Calculated properties

Within r2SCAN+D3(BJ), Cl₅HSi₂ in P2₁/c (external pressure of 1.5 GPa) is found to have a longest Cl bond length in the first coordination shell of 2.045 Å and a relative change in volume ΔV/V_0 of -12.17 %.
CSe₂ in Pa-3 was studied in r2SCAN+D3(BJ), where its effective mass of electrons equals 1.82 m_0.
Within MEAM (force field), AlN in Fm-3m (-2% uniaxial strain along [110]) is found to have a strain energy of 6.016 meV per atom and a uniaxial stress σ (positive in tension) of -11.48 GPa.
O₄Si₃ in Pbam was studied in MACE-MPA-0 (machine-learned potential), where its VRH shear modulus G equals 53.86 GPa, its modulus of elasticity (Hill average) equals 137.8 GPa, its Poisson's ratio (Voigt–Reuss–Hill average) equals 0.279, its polycrystalline longitudinal sound velocity equals 7.290 km/s, its shear sound speed (polycrystalline) equals 4.035 km/s and its θ_D from the mean sound velocity equals 608.7 K.
AuInPd₄ in C2/m ((001)-plane biaxial strain: +1.6%, cell clamped out of plane) was studied in PET-OMAD-S (machine-learned potential), where its strain energy equals 8.685 meV per atom and its average in-plane stress (tensile positive) equals 5.393 GPa.
Within PBEsol, Li₂Ni₂O₆Te in C2/m (remark: not the ground state) is found to have an effective mass of electrons of 2.02 m_0.
ordered In₀.₇₅Al₀.₂₅Sb₀.₇₅P₀.₂₅ in P3m1 was studied in PBEsol, where its electronic density of states near the Fermi level (within about 0.2 eV) equals 0.048 states/eV per atom.
Within optB88-vdW, CdMg₄S₆Zn in P2/m (external pressure of 4 GPa) is found to have a theoretical band gap of 1.45 eV.
Within PBEsol, NiP₂PdZr₄ in Pm is found to have a volume of 17.0 Å³/atom.
Within r²SCAN, La₂O₇Ti₂ in P2₁ is found to have a harmonic mean of the directional hole effective masses of 2.244 m_0.
Within PET-OMat-S (machine-learned potential), Ni₂P₂U in I4/mmm (+2.25% uniaxial deformation along [110]) is found to have a volume of 14.0 Å³/atom.
KNi₂S₂ in I4/mmm was studied in SevenNet-l3i5 (machine-learned potential), where its volume equals 18.5 Å³/atom. Experiment gives KNi2S2 (I4/mmm) a volume of 18.44 Å³/atom (diffraction).
Br₄LiY in P2/m (+1% uniaxial deformation along [010]) was studied in HSE06+BSE, where its binding energy of the first direct exciton equals 0.803 eV and its index of refraction at 589 nm (excitons included) equals 2.023.
Within PET-OMat-S (machine-learned potential), Sm4SbSe3 in I4/mmm (-3% biaxial strain in the (001) plane, other dimensions held) is found to have a strain energy of 31.42 meV per atom and an average in-plane stress (tensile positive) of -6.738 GPa.
Within PBEsol, AuSb₂U in P4/nmm ((001)-plane biaxial strain: +3%, cell clamped out of plane) (remark: doubtful: the result may have an error that comes from the set-up or the analysis) is found to have a largest on-site spin moment of 2.275 μ_B.
Within PBEsol, BiCl₆Cs₂Li in Fm-3m is found to have a Poisson's ratio (Voigt–Reuss–Hill average) of 0.281, a polycrystalline longitudinal sound velocity of 3.110 km/s, a shear sound speed (polycrystalline) of 1.717 km/s and a θ_D from the mean sound velocity of 185.7 K.